Crystal, Symmetry, System, experiment, Method, Result
Ag2ZrF6, "P-31m, #162", -, -, GW (G0W0@r2SCAN), theoretical smallest direct gap 5.567 eV
ZrGe2O6, "P-31m, #162", [11-20]–[0001] shear strain: +2.25%, -, HISS+SOC, theoretical smallest direct gap 6.387 eV
Ba2AsCl, R-3m, on the lattice of Ba2PCl, -, PBE0@PBE, theoretical smallest direct gap 2.293 eV
zircon-type LuVO4, "I4_1/amd, #141", -, band gap 3.8 eV (single crystal), PBEsol+U, theoretical smallest direct gap 3.140 eV
CdAl2SeTe3, "P1, #1", uniaxial strain ε = +3% along [010], -, vdW-DF-cx, theoretical smallest direct gap 1.539 eV
Y2ScInN4, "Cmmm, #65", uniaxial strain ε = -3% along [010], -, HSE, "theoretical smallest direct gap 1.794 eV; energy relative to the unstrained cell 10.42 meV/atom; uniaxial stress, positive in tension -8.554 GPa"
Ga3AlN4, "P-43m, #215", +1.6% (001) biaxial strain, "Ga3AlN4 (alloy, P63mc): band gap 3.95 eV (film, 106 nm, 300 K, spectroscopic ellipsometry)", HSE, theoretical smallest direct gap 3.428 eV
RbLiCu2Br4, I222, -, -, GGA-PBEsol, theoretical smallest direct gap 2.772 eV
LaScTa2O8, C2, -2% biaxial strain in the (100) plane, -, RS-DDH, theoretical smallest direct gap 5.877 eV
LuTaSe4, "P2/c, #13", uniaxial strain ε = -3% along [010], -, HSE, "theoretical smallest direct gap 1.282 eV; energy relative to the unstrained cell 4.519 meV/atom; uniaxial stress, positive in tension -2.004 GPa"
In2Ge2O7, Fd-3m, -, In2Ge2O7 (C2/m): band gap 4.43 eV, r²SCAN, theoretical smallest direct gap 2.131 eV
ZnBiS2I, "C2/m, #12", -, -, HSE, theoretical smallest direct gap 2.796 eV